DFT results

When cubic perovskite BaRuO₃ (at p = 4 GPa) is calculated with PBEsol, the V/N is 12 Å^3/atom. In the lab, BaRuO3 (R-3m) at ambient pressure shows a volume of 13.78 Å³/atom (diffraction).
When ScTaO₄ (space group Cmc2₁) is calculated with SevenNet-l3i5 (machine-learned potential) (remark: without LO-TO splitting), the ω_max(Γ) is 957 cm-1.
We ran MACE-MPA-0 (machine-learned potential) on MnSe₂ (space group Pa3̄) (under biaxial strain of +3% in the (001) plane) (remark: not the ground state) and found that its strain energy per atom is 12.21 meV/atom and its mean in-plane normal stress in the tension-positive convention is 3.115 GPa.
We ran PBEsol on InGeSbTe₄ (space group I4̄m2) (at p = 2 GPa) and found that its lattice parameter along the a axis is 5.912 angstrom, its c-axis lattice parameter is 11.57 angstrom, its mass per unit volume is 6.728 g/cc, its average distance from each atom to its closest neighbor is 2.910 angstrom, its shortest Sb nearest-neighbour distance is 2.956 angstrom and its longest center-to-vertex distance in the Sb coordination polyhedron is 3.012 angstrom. When InGeSbTe4 (trigonal) at ambient pressure is measured, the density is 6.4722 g/cm³ (X-ray density from lattice parameters).
We ran PET-OMat-S (machine-learned potential) on IrNiGe₂ (space group Pmn2₁) and found that its V/N is 15 Å^3/atom.
When HfZr₂O₆ (space group Immm) is calculated with revPBE (remark: doubtful), the directionally averaged hole effective mass (harmonic mean) is 0.713 m_e.
We ran r2SCAN on YMn₃Hf₃Ge₆ (space group P6mm) (remark: doubtful: it relaxed to a cell whose proportions differ from the given one's by over 8%) and found that its magnetic moment per atom is 0.9 μ_B/atom.
When HgSb (space group Pbca) is calculated with PET-OMat-S (machine-learned potential), the V/N is 32 Å^3/atom.